Computed values

| Crystal | Symmetry | System | experimental value | Theory | Remark | Result |
|---|---|---|---|---|---|---|
| Rh$_{2}$SrO$_{4}$ | Pnma | (100) surface, on: cation | - | r²SCAN | with the H2O split | ΔE$_{ads}$(H$_{2}$O) at a metal/metalloid cation site -2.22 eV; E$_{ads}$(H$_{2}$O) − E$_{ads}$(NH$_{3}$) on a metal or metalloid ion -0.62 eV |
| TlF3·H2O | Cm | - | - | r2SCAN+rVV10 | - | crystallographic density D$_{x}$ 6.13 g/cc; energy relative to competing phases 15 meV per atom; cohesive energy (E$_{coh}$) 3.42 eV/atom |
| Pd$_{2}$Rh$_{4}$Co | R-3m | - | - | PBEsol | the magnetic order is undecided | largest site-resolved magnetic moment 1.69 μB; saturation magnetization 0.18 T; absolute value of the spin polarization at E$_{F}$ 2 %; min(E$_{non}$-FM) − E$_{FM}$ 1 meV per magnetic atom |
| Mn$_{3}$Ni$_{11}$O$_{16}$ | C2/m | - | - | r2SCAN+U | - | shear modulus G 93 GPa; Young's modulus 237 GPa |
| MoTeSe | R3m | (11-20) surface | - | r2SCAN+rVV10 | - | γ$_{surf}$ 1.2 J/m² |
| BiAlO3 | R-3 | - | - | r²SCAN | - | shear modulus G 27 GPa; Young's modulus 64 GPa |
| Ta$_{9}$AlSe$_{19}$ | Cm | - | - | r2SCAN+D4 | the magnetic order is undecided | largest site-resolved magnetic moment 0.29 μB; saturation magnetization 0.00 T; absolute value of the spin polarization at E$_{F}$ 0.00 %; min(E$_{non}$-FM) − E$_{FM}$ -4 meV per magnetic atom |
| AlGaBeLi$_{2}$S$_{5}$ | C2 | - | - | r2SCAN+rVV10 | - | shear modulus G 30 GPa; Young's modulus 77 GPa |
| Ga$_{2}$Y$_{2}$Sb | R-3m | NSP calculation | - | r²SCAN | - | crystallographic density D$_{x}$ 5.98 g/cc; cohesive energy (E$_{coh}$) 4.27 eV/atom; density of states at the Fermi level 0.347 per eV per atom |
| La2O2Te | Amm2 | - | - | r²SCAN | - | E$_{f}$ -3.2 eV/atom |
| GeNb2Mo2S8 | P21/c | - | - | r2SCAN+rVV10 | - | net magnetic moment μ 0.0 μB per atom |
| V$_{2}$TiC$_{3}$ | C2/m | - | - | r²SCAN | - | net magnetic moment μ 0.0 μB per atom |
| Zn$_{2}$Mg$_{4}$As$_{2}$Te$_{3}$ | R-3m | (10-17) surface | - | r2SCAN+rVV10 | - | valence band maximum below the vacuum level 4.2 eV |
| Pt$_{2}$OsSb$_{2}$As$_{2}$Te$_{2}$ | Pbca | - | - | HSE06 | - | calculated band gap E$_{g}$ 0.3 eV |
| AlMn$_{2}$Si | I4/mmm | - | - | r²SCAN | - | elongation of the equilibrium crystal habit 1.13; flatness of the Wulff construction 1; average surface energy of the equilibrium crystal shape 1.42 J/m²; formation energy E$_{f}$ of 5 nm NPs -0.155 eV/atom; Wulff crystal sphericity 0.90 |
| thorium diselenide | P-3m1 | - | - | r2SCAN+rVV10 | - | K$_{0}$ 26 GPa |
| Ba2Cu3Ag14 | R-3m | (10-11) surface | - | RPBE | relaxed again to a volume 8% larger than its try's | RPBE ΔE$_{ads}$(*O) 0.07 eV; RPBE E$_{ad}$(CO) -0.69 eV; difference in adsorption energy (O minus CO) calculated with the RPBE functional 0.76 eV |
| HfBaSe$_{3}$ | Pnma | - | - | r2SCAN+rVV10 | - | crystallographic density D$_{x}$ 6.64 g/cc; energy relative to competing phases 28 meV per atom; cohesive energy (E$_{coh}$) 5.32 eV/atom |
| C49 titanium digermanide | - | (131) surface | - | r²SCAN | - | γ$_{surf}$ 1.1 J/m² |
| Ta$_{3}$Ag$_{2}$Cs$_{6}$Te$_{12}$ | Fddd | NSP calculation | - | r2SCAN+rVV10 | - | E$_{f}$ -0.8 eV/atom |
| Al$_{4}$CuAg$_{3}$Si$_{4}$S$_{16}$ | P-4 | - | - | HSE06 | - | E$_{f}$ -0.8 eV/atom |
| TlNa$_{7}$Cl$_{8}$ | P4/mmm | - | - | r2SCAN+rVV10 | - | V/N 24 Å3/atom |
| NiHfB$_{2}$ | Cmcm | compare: mixture | - | LDA against the same mixture relaxed again | - | energy above the competing phase assemblage in the local-density approximation 53 meV per atom |
| C14 MoBe2 | P63/mmc | - | - | r²SCAN | - | rms Fermi velocity 4.12 10⁵ m/s; plasma frequency ω$_{p}$ along a 3.37 eV; b-axis plasma energy ħω_p 3.37 eV; ħω_p,c 4.51 eV |
| ammonium squarate | C2/m | - | - | HSE06 | - | calculated band gap E$_{g}$ 4.4 eV |
| Ba3Sr9Bi4I6Br6 | P4/mmm | - | - | HSE06 | - | V/N 43 Å3/atom |
| beta-FeB | Pnma | - | ordered moment = 1.1 μB (for Fe, 4 K, magnetisation), saturation moment per atom = 0.56 μB (extrapolated to 0 K) | r²SCAN | - | largest site-resolved magnetic moment 2.19 μB; saturation magnetization 0.00 T; absolute value of the spin polarization at E$_{F}$ 0.00 %; min(E$_{non}$-FM) − E$_{FM}$ -11 meV per magnetic atom |
| zirconium silicon selenide | I4/mmm | - | ZrSiSe (tetragonal P4/nmm): bulk modulus = 80 GPa (298 K, Birch-Murnaghan fit, B0' = 16, high-pressure synchrotron XRD) | r²SCAN | - | K$_{0}$ 48 GPa |
| Ag$_{2}$BaSiSe$_{4}$ | Ama2 | - | - | r2SCAN+rVV10 | - | K$_{0}$ 44 GPa |
| IrRhP | F-43m | - | - | r²SCAN | - | E$_{f}$ -0.7 eV/atom |
| Cu$_{49}$TcGe$_{6}$ | Pm | - | - | r²SCAN | - | K$_{0}$ 157 GPa |
| Cu$_{6}$Mg$_{4}$Ba$_{2}$Si$_{3}$ | R-3m | - | - | r²SCAN | - | K$_{0}$ 42 GPa |